Computed values

RbKCu2H4 in F-43m / r²SCAN / cell volume per atom 14.1 Å3/atom
Cs3KNa4Se2Te2 in I4mm, tetragonal / PET-OMat-S (machine-learned potential) / cell volume per atom 37.0 Å3/atom
Mo3CoNi2Si3 in Imm2, orthorhombic / r²SCAN / cell volume per atom 14.3 Å3/atom
Ta5Mo in P4/mmm, tetragonal / PBEsol / cell volume per atom 17.2 Å3/atom
Nb3Ta2N5 in Cm, monoclinic / r²SCAN / cell volume per atom 10.8 Å3/atom
Y2Au2Zn3 in C2/m, monoclinic / HSE06 / cell volume per atom 19.9 Å3/atom
Rb2ReBr6 in Fm-3m, cubic / PBEsol (remark: not the ground state) / cell volume per atom 31.6 Å3/atom
MoW3 in Fm-3m / SevenNet-0 (machine-learned potential) / cell volume per atom 16.2 Å3/atom
Ga4Al2N3As3 in R3 / PBEsol / cell volume per atom 16.3 Å3/atom
Ti4Ru in P-1, triclinic / PBEsol / cell volume per atom 15.5 Å3/atom
Pd12Al3Cd in Im-3m / mBEEF / cell volume per atom 14.6 Å3/atom
Y3RuNi2 in P4/mmm / MACE-MPA-0 (machine-learned potential) / cell volume per atom 19.7 Å3/atom
RuRh2Pt6 in C2/m / r2SCAN+SOC / cell volume per atom 14.7 Å3/atom
SrMgZn2 in R-3m, rhombohedral / MACE-MPA-0 (machine-learned potential) / cell volume per atom 26.0 Å3/atom
Ti2Mo3 in R-3m / EAM (force field) / cell volume per atom 16.3 Å3/atom
LaYbSe3 in Cmcm, orthorhombic / r²SCAN (remark: doubtful: two programs disagree under PBEsol) / cell volume per atom 26.8 Å3/atom [measured: volume = 26.41 Å³/atom (diffraction)]
Ti2VCN2 in I4/mmm, tetragonal / r²SCAN / cell volume per atom 9.3 Å3/atom
W2Ru2Cu3Ni in Fmmm, orthorhombic / HSE06 / cell volume per atom 13.0 Å3/atom
RhCo3Ni2 in Pm, monoclinic / PBEsol (remark: doubtful: it relaxed to a cell whose proportions differ from the given one's by over 8%) / cell volume per atom 11.1 Å3/atom
Ca2CoNiO2 in I-42m, tetragonal / PBEsol / cell volume per atom 14.1 Å3/atom
TaW3N4 in P-6m2, hexagonal / PET-OMat-S (machine-learned potential) / cell volume per atom 10.5 Å3/atom
HfTaNb in P3m1 / r²SCAN / cell volume per atom 19.3 Å3/atom
MnAl6Si2 in P-62m, hexagonal / PBEsol / cell volume per atom 15.1 Å3/atom
Hf3Zr3C2P2 in Cm, monoclinic / r²SCAN / cell volume per atom 16.3 Å3/atom